r²SCAN+rVV10 gives ZrSiSb [P4/nmm] a total magnetic moment per atom of 0.00 μB per atom.

r2SCAN gives Na2SnF6 [P42/mnm] an E_f of -2.94 eV atom⁻¹.

r2SCAN gives PrOsGe [P4/nmm, tetragonal] (remark: 4f moments left out) a total magnetic moment per atom of 0.00 μB per atom.

VASP (PBEsol) gives InP containing 2×10¹⁶ cadmium atoms/cm³ at a strain of +0.6% a dopant binding energy EB of 36.1 meV and a root-mean-square radius of 2.81 nm.

HSE06 predicts that alpha-germanium(II) selenide has a calculated minimum vertical gap between the valence and conduction bands of 0.37 eV. Measurements on it find a smallest direct gap of 1.15 eV (single crystal, room-temperature absorption).

r2SCAN gives LaEuN2 [R-3m, rhombohedral] an elongation of the equilibrium crystal shape of 1, a flatness of the minimum-surface-energy crystal shape of 1, a relative area of the most exposed facet family in the Wulff construction of 100 %, an average surface energy of the equilibrium crystal shape of 0.64 J/m^2, an E_f of a 5 nm nanoparticle of -1.172 eV atom⁻¹ and a sphericity Ψ of the equilibrium particle shape of 0.81.

r2SCAN predicts that β-sodium vanadium trioxide has an atomic volume of 13.7 Å^3/atom. Measurements on it find a volume of 13.85 Å³/atom (diffraction).

r2SCAN predicts that the (10-14) surface of AcPd2Al [R-3m] has an E_vac − EF of 3.25 eV.

r2SCAN predicts that Si: the Si(001) surface with 1 Al, 2 O and 1 H added, structure 67bb99 has an energy difference ΔE with respect to the starting configuration of 0.25 eV.

r²SCAN+rVV10 predicts that K3BS3 [P21/c, monoclinic] has an atomic volume of 25.3 Å^3/atom. Experimentally, it has a volume of 25.76 Å³/atom (diffraction).

PBEsol gives InP on +1.5%-strained In2PAs (cation first) a barrier strain magnitude of 3.30 %.

a search for surface states (r²SCAN) predicts that BaSrMg4Sb4 [P-3m1, trigonal] has a calculated total extent of surface states into the band gap of 0.00 eV, a calculated intrusion of filled surface bands into the bulk gap of 0.00 eV and a calculated band gap narrowing due to unoccupied surface states of 0.00 eV.